rhombohedral BiSbTe₃ in R3m, #160
functional: PBEsol+D3
remark: without LO-TO splitting
highest optical phonon frequency at Γ: 162 cm^-1
measured: BiSbTe3 (alloy, R-3m): highest zone-centre phonon = 155.5 cm⁻¹ (Raman)

orthorhombic HfTiFe₂H₂ in Amm2, #38
functional: PBE+rVV10L
calculated E_gap: 0.0 eV

tetragonal NaAgO in I4/mmm, #139
functional: DFT-PBEsol
directional harmonic mean hole mass ⟨1/m_h*⟩⁻¹: 3.374 m₀

monoclinic HfZrTi₂O₈ in Pm, #6, uniaxially strained by -2% along [001]
functional: DFT-PBEsol
m_e*: 0.96 m₀

monoclinic SnSiO₄ in Pc, #7, +4.5% equibiaxial strain in (001), other strain components zero
functional: DFT-PBEsol
calculated smallest valence-to-conduction band gap at the same k-point: 3.225 eV

cubic Zr₆NiZn in Pm3̄, #200, uniaxially strained by +1.6% along [111]
functional: LDA (VWN)
average DOS within approximately ±0.2 eV of the Fermi level: 1.287 states/eV per atom

trigonal ZrMoN₂ in P3̄m1, #164
functional: DFT (LDA)
remark: without LO-TO splitting
highest optical phonon frequency at Γ: 591 cm^-1

chalcopyrite BeGeP₂, +3% strain along [001], no Poisson relaxation
functional: HSE06@PBE
calculated E_gap: 1.5 eV

TlInS₂-III in P6₃/mmc, #194, +1% equibiaxial strain in (112̄0)
functional: DFT-PBEsol
calculated E_gap: 0.2 eV
measured: unstrained TlInS2 (layered, C2/c): band gap = 2.28 eV (fundamental absorption edge)

tetragonal Sr₂RuPbO₆ in I4/m, #87
functional: DFT-PBE
calculated density: 6.642 g/cm^3
average nearest-neighbor distance ⟨d_NN⟩: 2.131 angstrom
a-axis length: 5.797 angstrom
c-axis length: 8.622 angstrom
mean bond length between the Pb site and its 6 nearest neighbours: 2.321 angstrom

rhombohedral SnSb₂Te₄ in R3̄m, #166, +1.6% equibiaxial strain in (0001), other strain components zero
functional: rev-vdW-DF2
average nearest-neighbor distance ⟨d_NN⟩: 3.107 angstrom
shortest Te nearest-neighbour distance: 3.051 angstrom
first-shell Te bond distance (max.): 3.228 angstrom

anatase-type ZrO₂ in I4₁/amd, #141
functional: rev-vdW-DF2
remark: doubtful
directional harmonic mean hole mass ⟨1/m_h*⟩⁻¹: 1.835 m₀

cubic perovskite RbPbBr₃
functional: DFT-PBEsol
ΔH_f: -1.3 eV/atom

cubic MgZnSc₄O₈ in F4̄3m, #216
functional: SevenNet-0 (machine-learned potential)
lowest optical phonon frequency at Γ (imaginary shown as negative): 118.2 cm^-1

rhombohedral K₄HgCS in R3m, #160, -2% equibiaxial strain in (0001)
functional: DFT-HSE06
calculated E_gap: 0.9 eV

1T-HfS2 in P-3m1, -3% biaxial strain in the (0001) plane
functional: GW (G₀W₀@LDA)
calculated E_gap: 1.5 eV
measured: unstrained HfS2 (1T layered, P-3m1): band gap = 2.0 eV

monoclinic Zr₆TiGeO₁₆ in C2, #5, -3.6% equibiaxial strain in (001), other strain components zero
functional: SevenNet-l3i5+D3(BJ) (machine-learned potential)
ΔE vs. the undeformed cell: 41.13 meV per atom
average in-plane stress (tensile positive): -17.62 GPa

tetragonal MgHgS₂ in P4̄m2, #115, fixed CdHgS₂ cell
functional: DFT-PBEsol
θ_D from elastic constants: 223.1 K

CsCl-type FeAl, at p = 2.5 GPa
functional: DFT-r2SCAN
magnetic moment per atom: 0.4 Bohr magnetons per atom

monoclinic Hg₃ZnSe₂TeS in Pm, #6, +2% equibiaxial strain in (001)
functional: DFT-PBE
calculated E_gap: 0.0 eV

β′-CuZn
functional: DFT-PBEsol
ΔH_f: -0.1 eV/atom
measured: formation enthalpy = -23.9 kJ/mol, or -0.124 eV/atom

cinnabar-type HgTe, +2% equibiaxial strain in (0001), other strain components zero
functional: PET-OMat-S+D3(BJ) (machine-learned potential)
remark: without LO-TO splitting
highest optical phonon frequency at Γ: 167 cm^-1
measured: HgTe (zinc blende, F-43m): highest zone-centre phonon = 116 cm⁻¹ (film, 1.5 K, resonant Raman scattering)

BP, atomically thin sheet
functional: DFT-r2SCAN
average nearest-neighbor distance ⟨d_NN⟩: 1.848 angstrom
thickness d from the bottommost to the topmost atom: 0.000 angstrom
a-axis length: 3.200 angstrom
mean bond length between the P site and its 3 nearest neighbours: 1.848 angstrom

CuAu-ordered InGaSb₂, -1% equibiaxial strain in (001)
functional: CHGNet 0.3.0 (machine-learned potential)
mean atomic volume: 33 Å3/atom